Calculated properties

[Quantum ESPRESSO (PBE, charged gate)] CN|Ge1Si1Ge2Si1|CN at −3% strain with 8.3×10¹² electrons per cm²: bandgap Stark shift = -49 meV, applied gate voltage = -2.80 V, capacitive equivalent thickness = 1.81 nm
[r2SCAN+rVV10] NaGaCl2 (Cmcm, No. 63), (010) slab: surface energy σ = 0.20 J/m²
[optB86b-vdW] tetragonal BiOCl (P4/nmm, No. 129): net magnetic moment μ = 0.00 Bohr magnetons per atom
[r2SCAN+rVV10] UO2F2 (R-3m, No. 166), (0001) slab: semilocal ionization energy = 9.20 eV, CBM depth below vacuum (semi-local functional) = 6.38 eV
[r2SCAN] ZrP (Fm-3m, No. 225): volume = 18.5 Å³/atom [measured: volume 18.30 Å³/atom (diffraction)]
[r2SCAN] CuSe (R-3m, No. 166), (0001) slab: workfunction = 6.21 eV
[PBEsol] Cs3Cd2Cl2F5 (I4/mmm, No. 139): density ρ = 4.91 g/cc
[r2SCAN+D4] AlOBr (Pmmn, No. 59): formation enthalpy = -2.37 eV/atom
[r2SCAN+rVV10] Be2Al2SnO7 (R32, No. 155): effective hole mass mh* along the direction of largest mass = 9.89 m_0, energy separation to the next band at the valence band maximum = 0.16 eV, minimum CB to CB+1 separation ΔE_min around the CBM = 3.16 eV, minimum energy spacing between the highest and second-highest valence bands near the band edge = 0.00 eV
[r2SCAN] Mg2Ag (I4/mmm, No. 139), (001) slab: workfunction = 3.30 eV
[r2SCAN] AcPdP (P63/mmc, No. 194): density ρ = 8.84 g/cc, E_hull (compound itself excluded from the hull) = -57 meV atom⁻¹, cohesive energy of the solid = 5.06 eV/atom, Fermi-level density of states = 0.12 per eV per atom
[r2SCAN+rVV10] PbThF8 (Pc, No. 7): density ρ = 7.18 g/cc, E_hull (compound itself excluded from the hull) = 28 meV atom⁻¹, cohesive energy of the solid = 4.92 eV/atom